Simulation summary

compound & space group & method & result & measured \\
\hline
nickel & - & LDA & elastic constant C12 205.9 GPa; elastic constant C44 154.4 GPa; largest local magnetic moment (spin contribution) 0.601 μB & C12 147.3 GPa (single crystal, 293 K, adiabatic), C44 124.2 GPa (single crystal, 298 K), ordered moment 0.6 μB (for Ni, reduced to saturation at 0 K) \\
bcc Fe & Im-3m & PBEsol & elastic constant C12 164.1 GPa; elastic constant C44 123.2 GPa; largest local magnetic moment (spin contribution) 2.086 μB; VRH Poisson's ratio 0.296; longitudinal sound velocity vl (polycrystalline) 6.382 km s⁻¹; transverse wave speed cT in a polycrystalline solid 3.435 km s⁻¹ & C12 141 GPa (α, single crystal), C44 116 GPa (bcc, 250 K), ordered moment 2.2 μB (bcc, for Fe, 0 K, neutron diffraction), Poisson's ratio 0.29 (Armco iron), longitudinal speed of sound 5.94 km/s (polycrystal), transverse speed of sound 3.178 km/s (298 K, quasi-isotropic) \\
Co & Fm-3m & PBE & elastic constant C12 170.6 GPa; elastic constant C44 144.6 GPa; largest local magnetic moment (spin contribution) 1.738 μB & C12 160 GPa (298 K), C44 92 GPa (298 K); Co (cubic close-packed (fcc), nanocrystalline, Fm-3m): ordered moment 1.8 μB (film, 21.6 nm, for Co, 300 K, SQUID magnetometry) \\